## tetragonal ordered InTe0.5Se0.5 in P4/mmm, at 6 GPa
rev-vdW-DF2 results
calculated band-gap energy: 0.00 eV

## hexagonal YAl3C3 in P63/mmc
optB88-vdW results
remark: doubtful: it includes the strain energy of another functional's geometry
E_f: -0.48 eV atom⁻¹

## trigonal InAl2Sb3 in P3m1, +0.5% uniaxial strain along [1-100]
GW (G₀W₀@PBE) results
calculated band-gap energy: 0.93 eV

## Mg6S3Te2Se in P31m
DFT-PBE results
calculated lowest direct bandgap: 1.952 eV

## monoclinic ordered Na0.5Li0.5AsSe2 in Cm, +1% uniaxial strain along [010]
DFT-PBEsol results
direction-averaged hole mass mh (harmonic mean): 0.444 m_0
strain energy: 0.579 meV atom⁻¹
axial stress under uniaxial loading (tensile positive): 0.916 GPa

## rhombohedral Al2S3 in R-3c
PET-OMat-S (machine-learned potential) results
shear modulus (VRH average): 51.16 GPa
E_VRH: 130.3 GPa
single-crystal elastic constant C11: 172.6 GPa
single-crystal elastic constant C12: 63.78 GPa
single-crystal elastic constant C13: 54.75 GPa
single-crystal elastic constant C33: 172.2 GPa

## trigonal Sn3S2Se in P-3m1, +0.5% uniaxial strain along [11-20]
PET-MAD-S 1.6 (machine-learned potential) results
strain energy: 0.107 meV atom⁻¹
axial stress under uniaxial loading (tensile positive): 0.279 GPa

## tetragonal ordered Ba0.5Sr0.5TiO3 in I4mm, -2.4% biaxial strain in the (001) plane
rigid-ion Morse (force field) results
remark: doubtful
cell volume per atom: 12.2 Å^3/atom

## SnO2 in P6222
DFT (LDA) results
remark: doubtful
direction-averaged hole mass mh (harmonic mean): 5.091 m_0

## tetragonal Au2Cu2InSn in I4mm
MACE-MPA-0 (machine-learned potential) results
cell volume per atom: 18.7 Å^3/atom

## orthorhombic FeCoPtNi in Pmmm, +1.6% biaxial strain in the (001) plane
PW91 results
cell volume per atom: 12.7 Å^3/atom

## tetragonal Pb2HfSnO6 in P4/mmm
HSE06@PBE results
calculated band-gap energy: 3.66 eV

## tetragonal Ta4WC5 in I4/m
DFT-PBE results
density of states N(E) averaged over approximately EF ± 0.2 eV: 0.346 states/eV per atom

## tetragonal Zn3S2Se in I-4m2, -1.5% biaxial strain in the (001) plane
Stillinger-Weber (force field) results
strain energy: 2.986 meV atom⁻¹
average of the two in-plane principal stresses (tension taken as positive): -1.558 GPa

## orthorhombic Fe2PtNi in Pmmm, +3% biaxial strain in the (001) plane
DFT-PBEsol results
total magnetic moment per atom: 1.63 μB per atom

## trigonal ordered AlTe0.5Se0.375S0.125 in P3m1
PET-OMat-S+D3(BJ) (machine-learned potential) results
cell volume per atom: 27.0 Å^3/atom

## hcp La in P63/mmc
DFT-r2SCAN results
density of states N(E) averaged over approximately EF ± 0.2 eV: 1.874 states/eV per atom
mean magnitude of the group velocity on the Fermi surface: 3.590 10⁵ m/s

## ordered Ge0.5Sn0.5I2, 2D sheet, +1.5% biaxial strain in its plane
PBE+D3(BJ) results
remark: doubtful
direction-averaged hole mass mh (harmonic mean): 0.930 m_0

## calcite-type MgCO3, +1% biaxial strain in the (0001) plane
HSE06@PBE results
calculated lowest direct bandgap: 7.628 eV

## Al5BN6 in P3m1
PET-OMAD-S (machine-learned potential) results
E_f: -1.30 eV atom⁻¹

## HfGe in F-43m
HSE06@PBE results
calculated lowest direct bandgap: 0.625 eV

## trigonal SiC3O8 in P3m1
HSE06@PBE results
calculated lowest direct bandgap: 4.197 eV

## monoclinic ordered Ga0.75Al0.25As0.75Sb0.25 in Cm, +1.6% uniaxial strain along [001]
DFT-r2SCAN results
unit-cell parameter a: 13.54 Å
b lattice parameter: 4.076 Å
lattice parameter c: 7.204 Å
calculated density: 4.940 g/cm³
⟨dNN⟩: 2.481 Å
shortest As–X distance (X in the first shell): 2.450 Å

## tetragonal NiFe in P4mm
DFT-PBEsol results
density of states N(E) averaged over approximately EF ± 0.2 eV: 0.755 states/eV per atom
spin polarisation of the electronic states near the Fermi level: -50.98 %
maximum atom-resolved spin moment: 2.689 μB
experiment: Fe0.5Ni0.5 (alloy, Fm-3m): ordered moment 2.6 μB (for Fe, neutron diffraction and magnetometry)

## monoclinic ordered Ga0.75Al0.25As in Cm, +1.5% uniaxial strain along [001]
HSE06@PBE results
calculated band-gap energy: 1.39 eV
experiment: Ga0.75Al0.25As (alloy, F-43m): band gap 1.81 eV (film, 300 K, direct, reflectivity)

## monoclinic Li3Co3VO8 in C2/m
DFT-r2SCAN results
maximum atom-resolved spin moment: 0.940 μB

## AlPS4 in P-42c
PET-MAD-S 1.6+D3(BJ) (machine-learned potential) results
cell volume per atom: 24.2 Å^3/atom
experiment: AlPS4 (P222): volume 23.99 Å³/atom (diffraction)

## tetragonal Ni2ReO6 in P42/mnm
PBE+U results
maximum atom-resolved spin moment: 1.660 μB

## tetragonal Ba2FeMoO6 in P4/mmm, P4/mmm order with 67% unlike pairs
SevenNet-0 (machine-learned potential) results
total-energy difference E − E(ordered Fm-3m): 35.15 meV atom⁻¹

## Bi6TeSe5 in P3m1, -1% biaxial strain in the (0001) plane
PBE+D3(BJ) results
strain energy: 1.459 meV atom⁻¹
average of the two in-plane principal stresses (tension taken as positive): -0.771 GPa

## PtS2 in P-3m1
optB88-vdW results
remark: doubtful: it relaxed to a cell whose proportions differ from the given one's by over 8%
calculated band-gap energy: 0.40 eV
experiment: band gap 0.95 eV (layer-type structure)

## hexagonal GeTe in P63/mmc
DFT (LDA) results
cell volume per atom: 25.4 Å^3/atom
experiment: GeTe (Fm-3m): volume 27.27 Å³/atom (diffraction)